Formula	Space group	measured	Functional	Remark	Result
AuKS	Cmcm	volume = 26.89 Å³/atom (diffraction)	HSE06	-	cell volume per atom 29.1 Å³ per atom
SrTh2N2F4	I4/mmm	-	r2SCAN	without LO-TO splitting	top zone-centre optical mode 617 cm^-1